Within GGA-PBEsol, Al2Mo2C (P63/mmc, no. 194) is found to have a DOS near EF (about ±0.2 eV) of 0.369 states/eV per atom, a Hill shear modulus of 60.06 GPa, a polycrystalline Young's modulus (Hill) of 159.4 GPa, an elastic stiffness constant C11 of 248.9 GPa, an elastic stiffness constant C12 of 50.83 GPa and an elastic stiffness constant C13 of 119.3 GPa.
HgCd4SeTe4 (Imm2, no. 44) was studied in r2SCAN+D3(BJ) (remark: doubtful: it includes the strain energy of another functional's geometry), where its ΔEf equals -0.47 eV per atom.
Within r²SCAN, NbNO (I41md, no. 109) (remark: without LO-TO splitting) is found to have a maximum zone-center phonon frequency (no LO-TO splitting) of 781 cm^-1.
Mg3Ir2RhSn3 (P-62m) was studied in PET-OMAD-S (machine-learned potential), where its elastic stiffness constant C44 equals 63.86 GPa, its Poisson's ratio νH in the Hill approximation equals 0.307, its longitudinal sound speed in the polycrystalline material equals 4.448 km/s, its transverse acoustic velocity vT in polycrystalline form equals 2.348 km/s and its ΘD (elastic) equals 300.9 K.
Measurements on BaO (Fm-3m) find a thermal conductivity of 3 W/(m K) (ceramic, 298 K), a thermal conductivity of 2.3 W/(m K) (300 K) and a thermal conductivity of 3 W/(m K) (300 K, experimental value quoted from Landolt-Börnstein). BaO (P63/mmc, no. 194) was studied in r²SCAN (remark: doubtful: two programs disagree under PBEsol), where its directionally averaged lattice thermal conductivity κL at 300 K equals 6.807 W/(m K), its κph(300 K) perpendicular to the c axis equals 5.809 W/(m K), its κL along the c axis at 300 K equals 8.804 W/(m K) and its mean κ_lat of the monoisotopic crystal at T = 300 K equals 6.825 W/(m K).
Within r²SCAN, BaNaSF (P4/nmm, no. 129) (+3.6% [001] uniaxial strain) is found to have an atomic volume of 22.9 Å^3/atom.
CuBa2O3 (Immm, no. 71) (-0.5% [001] uniaxial strain) was studied in r²SCAN, where its atomic volume equals 17.0 Å^3/atom.
GaV4ZnC2 (P-6m2, no. 187) (with the lattice vectors of MgV4GaC2) was studied in GGA-PBEsol, where its phonon-limited basal-plane resistivity at 300 K equals 32.79 μΩ cm, its 300 K lattice-scattering resistivity along c equals 93.27 μΩ cm, its λep equals 0.342 and its electron MFP at 300 K equals 5.454 nm.
Within MACE-MPA-0 (machine-learned potential), MgRb2SiSe4 (I-42m, no. 121) is found to have a lowest ω_opt(Γ) (< 0 if imaginary) of 14.15 cm^-1.
NiRuSr (Imma, no. 74) was studied in HSE, where its atomic volume equals 17.9 Å^3/atom.
Mo3N2 (R-3m, no. 166) was studied in r2SCAN+rVV10, where its DOS near EF (about ±0.2 eV) equals 0.518 states/eV per atom.
CdZn3O4 (R3m) was studied in GGA-PBEsol, where its K0 equals 130 GPa.
Within HSE, Co3Fe2 (I4/mmm, no. 139) is found to have a theoretical energy gap of 0.00 eV.
NiPt5 (Amm2, no. 38) was studied in AM05, where its total magnetic moment per atom equals 0.33 μB per atom.
Experimentally, unstrained ZnGeN2 (Pna21) has a volume of 11.40 Å³/atom (diffraction). Within DFT-LDA, ZnGeN2 (I-42d) (-0.5% biaxial strain in the (001) plane) is found to have an atomic volume of 11.1 Å^3/atom.
PtSnO4 (I41md, no. 109) was studied in TASK, where its me* equals 0.48 m₀.
Within PET-OMat-S+D3(BJ) (machine-learned potential), CdZn4S3Te2 (Imm2) is found to have a K0 of 59 GPa.
Within r²SCAN, MoAl (Cmmm) is found to have a ΔEf of -0.17 eV per atom.
NbAlO4 (F-43m, no. 216) (with the lattice vectors of AlVO4) was studied in HSE, where its theoretical energy gap equals 6.68 eV.
RuRh2Ta (P4/mmm, no. 123) was studied in HSE, where its DOS near EF (about ±0.2 eV) equals 0.478 states/eV per atom and its ⟨vF⟩ equals 6.459 10⁵ m/s.
When unstrained SiO2 (rutile (stishovite), P42/mnm) is measured, the highest zone-centre phonon is 967 cm⁻¹ (Raman scattering). beta-cristobalite SiO2 (I-42d, no. 122) (+1% [100] uniaxial strain) was studied in r²SCAN (remark: without LO-TO splitting), where its maximum zone-center phonon frequency (no LO-TO splitting) equals 1143 cm^-1.
Within HSE, RuAgZn2 (P4/mmm) (on the lattice of RuCuZn2) is found to have a lowest ω_opt(Γ) (< 0 if imaginary) of 135.1 cm^-1.
Within SCAN0, Cs2SiS3 (C2/m, no. 12) is found to have a theoretical energy gap of 5.00 eV.
Pd7Ag (Fm-3m) was studied in HSE (remark: doubtful), where its DOS near EF (about ±0.2 eV) equals 1.335 states/eV per atom.